First-principles data

Compound & Space group & Case & Theory & Remark & Result & observed \\
\hline
Ca$_2$CoNiN$_2$ & Pmmm, No. 47 & - & DFT-r2SCAN & doubtful: the cells may be in different spin or electronic states, so their differences needn't come from the stated change & unit cell dimension a 3.486 Å; b lattice parameter 3.520 Å; c-axis lattice parameter 7.100 Å & - \\
triiron aluminide(100) & I4/mmm, No. 139 & 4.0 Å film & DFT-PBEsol & - & E$_{vac}$ − E$_F$ 4.75 eV & - \\
BaSr$_2$O$_3$(100) & Immm, No. 71 & 9.2 Å film & HISS & - & electron affinity 0.95 eV & - \\
γ-molybdenum monocarbide & - & boron substitutional on carbon ($\mathrm{B_{C}}$), 1 in 18 & DFT-r2SCAN & - & substitution energy E$_{sub}$ 0.73 eV & - \\
chromium(V) fluoride & Pbcm, No. 57 & - & DFT-HSE06 & doubtful & calculated max. energy gap near E$_F$ 2.948 eV & - \\
Ti2O3 & Pbcn & - & DFT-PBEsol & - & atomic volume 9.9 Å³ per atom & Ti2O3 (R-3c): volume = 10.44 Å³/atom (diffraction) \\
β-ZnP2 & P21/c & - & DFT-r2SCAN & - & formation energy per atom -0.33 eV atom⁻¹ & ZnP2 (phase not stated): formation enthalpy = -24.3 kcal/mol, or -0.351 eV/atom (298 K) \\
SbS & P$\bar{3}$m1, No. 164 & neutral sulfur antisite on the antimony site ($\mathrm{S_{Sb}}$) (site 3 of 3), 36-atom cell, S-rich & rev-vdW-DF2 & - & E$_f$ -0.87 eV & - \\
Sc6S5 & C2/m & - & DFT-HSE06 & - & formation energy per atom -1.87 eV atom⁻¹ & - \\
K$_2$SiAs$_2$ & Ibam, No. 72 & neutral hydrogen interstitial ($\mathrm{H_{i}}$), 30-atom cell, from the pure elements & vdW-DF3-opt1 & doubtful: it includes the strain energy of another functional's geometry & E$_f$ 1.18 eV & - \\
Sc$_6$ZrS$_8$ & Fm$\bar{3}$m, No. 225 & neutral vacant scandium site ($\mathrm{Va_{Sc}}$), 30-atom cell & HISS & - & DOS within ~0.4 eV of E$_F$ 0.345 states/eV per atom & - \\
Sr$_2$NiH$_5$ & I4mm, No. 107 & - & DFT-HSE06 & - & calculated band gap 0.00 eV & - \\